Computed values

Task: estimate the PBE0@PBE result for GeSi2N4 (P21/m).
Answer: computed band gap 5.73 eV

In the lab, AlAs (cubic, F-43m) shows a band gap of 2.16 eV (indirect).
Task: estimate the WC result for wurtzite AlAs (P63mc).
Answer: computed band gap 1.65 eV

Task: estimate the B3LYP result for lead sulfite (Pnma).
Answer: computed band gap 5.52 eV

Q: What does DFT-HSE06 give for W2MoSi6 (C222)?
A: The computed band gap is 0.31 eV.

Q: What does DFT-PBEsol give for the (001) surface of TiMoSi4 (P2/c) (8.9 Å film)?
A: The computed band gap is 0.00 eV.

Task: estimate the optB88-vdW result for the (10-10) surface of Ta2ZrN3 (P-62m) (13.7 Å film).
Answer: computed band gap 0.00 eV

Q: What does HSE06@PBE give for a 2D form of BiSbSeS2?
A: The computed band gap is 1.12 eV.

Q: What does PBE+D4 give for the (11-20) surface of HgZnSeTe (R3m) (8.8 Å film)?
A: The computed band gap is 1.08 eV.

Q: What does PBE+D3(BJ) give for the (10-10) surface plane of Al2GaB3N3P3 (P31m) (9.6 Å thick)?
A: The computed band gap is 1.65 eV.

Task: estimate the RPBE result for a slab model of the (0001) surface of germanium nitride (approximately 8 Å thick, with As on the outermost N sites).
Answer: computed band gap 0.89 eV

Task: estimate the DFT-PBEsol result for the (100) surface of RuRh5 (C2/m) (17.0 Å film).
Answer: computed band gap 0.00 eV

Experiment gives PtS2 (1T layered, P-3m1) a band gap of 1.03 eV (few layers, film, 3.8 nm, 77 K, STS).
Q: What does DFT-PBE give for a 2D form of platinum disulfide (P-3m1) (thickness of 3 layers)?
A: The computed band gap is 0.56 eV.

Q: What does HSE06@PBE give for Zn4Sn2SiGeN8 (P1)?
A: The computed band gap is 2.57 eV.

Q: What does HSE06@PBE give for ordered Ta0.75Nb0.25N (C2)?
A: The computed band gap is 0.91 eV.

Measurements on bulk Bi2Pd (α, C2/m) find a band gap of 0 eV (a metal, no gap).
Task: estimate the DFT-PBE result for the (010) surface plane of α-Bi2Pd (6.4 Å thick).
Answer: computed band gap 0.00 eV

Q: What does r2SCAN+rVV10 give for a sheet of HfVS4 (P2/c) (2 layers)?
A: The computed band gap is 0.00 eV.

Task: estimate the DFT-HSE06 result for the (010) surface plane of ordered Ge0.5Si0.5O2 (P21212) (4.7 Å thick).
Answer: computed band gap 5.49 eV

Q: What does DFT (LDA) give for β-hafnium nitride iodide?
A: The computed band gap is 0.85 eV.

Q: What does r2SCAN+D3(BJ) give for Li3Mg5 (Im-3m)?
A: The computed band gap is 0.00 eV.

Q: What does SCAN give for Si12C10SnGe (Amm2)?
A: The computed band gap is 0.00 eV.

Task: estimate the DFT-PBE result for the (100) surface plane of Sb2BiBrI2 (P21) (8.7 Å thick).
Answer: computed band gap 1.22 eV

In the lab, bulk In2O3 (cubic, Ia-3) shows a band gap of 2.6 eV (indirect, forbidden).
Task: estimate the r2SCAN+D3(BJ)-ATM result for the (010) surface of In2O3 (Pbcn) (8.3 Å film).
Answer: computed band gap 0.80 eV

Experiment gives bulk C (diamond, Fd-3m) a band gap of 5.5 eV.
Q: What does DFT-r2SCAN give for the (110) surface plane of carbon (Fd-3m) (slab thickness 3.8 Å, H-passivated)?
A: The computed band gap is 3.21 eV.

Measurements on Al0.5In0.5N (alloy, wurtzite, P63mc) find an optical gap of 2.56 eV (film, sputtered on sapphire, degenerate n-type 10^20-10^21 cm-3, Burstein-Moss shifted).
Task: estimate the WC result for ordered Al0.5In0.5N (P4/mmm).
Answer: computed band gap 1.29 eV

Task: estimate the HSE06@PBE result for the (001) surface plane of SrCaGe (Pnma) (9.2 Å thick).
Answer: computed band gap 0.43 eV

Experimentally, InS (orthorhombic, Pnnm) has a band gap of 1.9 eV.
Q: What does PBE0@PBE give for indium monosulfide (P63/mmc) (remark: doubtful: the k-mesh, or the interpolation on it, may be too coarse)?
A: The computed band gap is 2.22 eV.

Task: estimate the rev-vdW-DF2 result for a 2D form of ordered FeS0.5Se0.5 (P4mm) (layer count 1).
Answer: computed band gap 0.00 eV

Task: estimate the DFT-PBEsol result for the (100) surface of lautite (CuAsS) (Pnma) (22.9 Å film).
Answer: computed band gap 0.00 eV

Q: What does DFT-PBE give for the (100) surface plane of Sc5AlN6 (C2/m) (14.2 Å thick)?
A: The computed band gap is 0.20 eV.

When HInO2 (Pmn21) is measured, the optical gap is 3.7 eV (at an unstated temperature, by diffuse reflectance, on a powder).
Task: estimate the DFT-r2SCAN result for the (100) surface plane of HInO2 (Pmn21) (5.0 Å thick).
Answer: computed band gap 1.92 eV

Task: estimate the WC result for YScAlN3 (P2/m).
Answer: computed band gap 0.33 eV

Experiment gives GeO2 (P3221) a band gap of 6.6 eV (hexagonal, quartz type).
Task: estimate the PBE+D3(BJ) result for quartz-type germanium dioxide.
Answer: computed band gap 3.22 eV